* As2O2BrI (P4mm): PBE+D3(BJ) formation energy from the elements -0.75 eV per atom
* CoNi3Mn4O12 (C2/m): PBE+U volume 9.7 Å³ per atom
* CdZnSSe (P3m1): LDA hole effective mass (harmonic mean over directions) 0.261 mₑ
* La-123 (La-123), (001) plane strained biaxially by +3%, remaining dimensions unchanged: PET-OMAD-S (machine-learned potential) E(ε) − E(0) 21.64 meV atom⁻¹, average in-plane normal stress (+ tensile, − compressive) 7.893 GPa
* tungsten mononitride (WN) (I4/mmm), biaxial ε∥ = -1.2%, (001) plane: PET-OMAD-S (machine-learned potential) volume 11.3 Å³ per atom; vs observed: unstrained WN (P-6m2): volume 10.23 Å³/atom (diffraction)
* Ca3Ag3P2Bi (P-6): PBE formation energy from the elements -0.66 eV per atom
* CsCl-type LaZn (Pm-3m): PBEsol (remark: without LO-TO splitting) highest-frequency Γ mode without LO–TO splitting 122 cm^-1
* copper (Cu): LDA density of electronic states g(E) within roughly 0.2 eV on either side of the Fermi level 0.287 states/eV per atom, avg. Fermi velocity vF 11.18 10⁵ m/s
* MgCdZnSe3 (P3m1): PBE formation energy from the elements -0.84 eV per atom
* Sr2BiTaO6 (Pmm2): r2SCAN computed lowest direct bandgap 2.466 eV
* Mg2Zn2S3Se (Amm2): optB88-vdW me* 0.19 mₑ
* brookite TiO2 (Pbca): GFN1-xTB (tight binding) computed energy band gap 2.06 eV; vs observed: band gap 3.3 eV (brookite)
* AgBiGe2P4 (I-4): PET-OMat-S (machine-learned potential) wavenumber of the lowest-lying optical phonon at the Brillouin zone centre (negative if imaginary) 45.10 cm^-1
* B2NP (P-6m2), at 2 gigapascals: LDA hole effective mass (harmonic mean over directions) 0.073 mₑ
* InGaSeTe (P-3m1), biaxial ε∥ = +2%, (0001) plane: PBE+D3(BJ) volume 30.4 Å³ per atom
* SnSi5Ge6 (Cm), -2.4% uniaxial deformation along [100]: HSE06@PBE computed lowest direct bandgap 0.589 eV